DFT results

rev-vdW-DF2 gives Cr4OS3Cl4 (Pmm2) a net moment of 1.0 μB per atom.
DFT-PBEsol gives cubic SrRuO3 (Pm-3m) (at 3 GPa) (remark: not the ground state) a net moment of 0.3 μB per atom. In the lab, SrRuO3 (Pnma) shows a net moment of 0.324 μB/atom (roughly, extrapolated to 0 K, by SQUID magnetometry, on a single crystal).
DFT-PBEsol predicts that Ni6GaAl (P4/mmm) (+3% biaxial strain in the (001) plane) has a net moment of 0.2 μB per atom.
BLYP predicts that FePd2Pt (Fmmm) (spins alternating (001) planes) has a net moment of 0.0 μB per atom.
DFT-r2SCAN predicts that cobalt aluminate (Fd-3m) has a net moment of 0.0 μB per atom.
DFT (LDA) predicts that NbVS4 (P-6m2) has a net moment of 0.1 μB per atom.
HSEsol gives Co2CCl2 (P-3m1) a net moment of 0.5 μB per atom.
DFT-PBEsol gives Li2MnO2 (Immm) (remark: not the ground state; doubtful: the run may have ended in a false, metastable or unconverged electronic or spin state) a net moment of 0.6 μB per atom.
DFT-PBEsol gives chromium sulfide bromide (Pmmn) (spins alternating (110) planes) a net moment of 0.0 μB per atom. Measurements on CrSBr (orthorhombic layered van der Waals, Pmmn) find a saturation moment per atom of 0.9167 μB (single crystal, in a saturating field, magnetization).
DFT-PBEsol predicts that MnNiP (P-62m) (+1.6% biaxial strain in the (10-10) plane) has a net moment of 0.8 μB per atom.
DFT-PBE gives BaFe2SnO6 (P4/mmm) (on the lattice of PbFe2SnO6) a net moment of 0.6 μB per atom.
DFT-PBE predicts that Co2PI (P-6m2) (on the lattice of Mn2PI) (remark: doubtful) has a net moment of 0.6 μB per atom.
DFT (LDA) predicts that rock-salt nickel oxide (+1.6% biaxial strain in the (110) plane, other dimensions held) (remark: not the ground state) has a net moment of 0.0 μB per atom.
r2SCAN+rVV10 predicts that Ca2Mn2N (P4/mmm) (+1% biaxial strain in the (001) plane) has a net moment of 0.0 μB per atom.
DFT (LDA) gives WAl2NbCo8 (P3m1) a net moment of 0.1 μB per atom.
rev-vdW-DF2 gives Pb2BiVO6 (P4/mmm) (remark: not the ground state) a net moment of 0.1 μB per atom.
DFT-PBE gives Co2NiAs3 (P63/mcm) a net moment of 0.0 μB per atom.
DFT-r2SCAN predicts that CoIn2MnO6 (P21/c) has a net moment of 0.6 μB per atom.
revTPSS gives CoPd (P-6m2) a net moment of 1.1 μB per atom. In experiments on CoPd (alloy, Fm-3m), the saturation moment per atom is 1.165 μB (magnetic induction).
DFT-PBE gives Y10NiIn3 (P63/mmc) a net moment of 0.0 μB per atom.
rev-vdW-DF2 gives Ge2V2Te5 (P-3m1) a net moment of 0.5 μB per atom.
WC gives an ultrathin sheet of BiVBr6 (+2% uniaxial strain along a shortest lattice vector) a net moment of 0.2 μB per atom.
DFT-PBEsol gives NbVO4 (I41md) (-1.5% uniaxial strain along [001]) a net moment of 0.3 μB per atom.
LAK predicts that Mn2FePd3 (Cmmm) (+3.6% shear strain between [100] and [001]) has a net moment of 2.0 μB per atom.
r2SCAN+rVV10 predicts that RuNbO4 (Cmmm) has a net moment of 0.2 μB per atom.
DFT-PBEsol predicts that NaMg14V (P-6m2) (+0.8% biaxial strain in the (0001) plane) has a net moment of 0.2 μB per atom.
DFT-PBE predicts that MnZn3 (Cmmm) (on the lattice of MnCu3) has a net moment of 0.5 μB per atom.
DFT-PBE gives MnVBi2 (P-3m1) a net moment of 1.4 μB per atom.
PBE+U predicts that CaMnBO4 (Ccc2) has a net moment of 0.6 μB per atom.
DFT-r2SCAN predicts that GdPtHgMg (F-43m) (on the lattice of GdPtHgCd) has a net moment of 1.8 μB per atom.
DFT (LDA) gives β-Fe2PO5 (at 5 GPa) a net moment of 0.0 μB per atom.
DFT-PBEsol gives Zr4VCr2N7 (C2/m) (on the lattice of Nb4VCr2N7) a net moment of 0.3 μB per atom.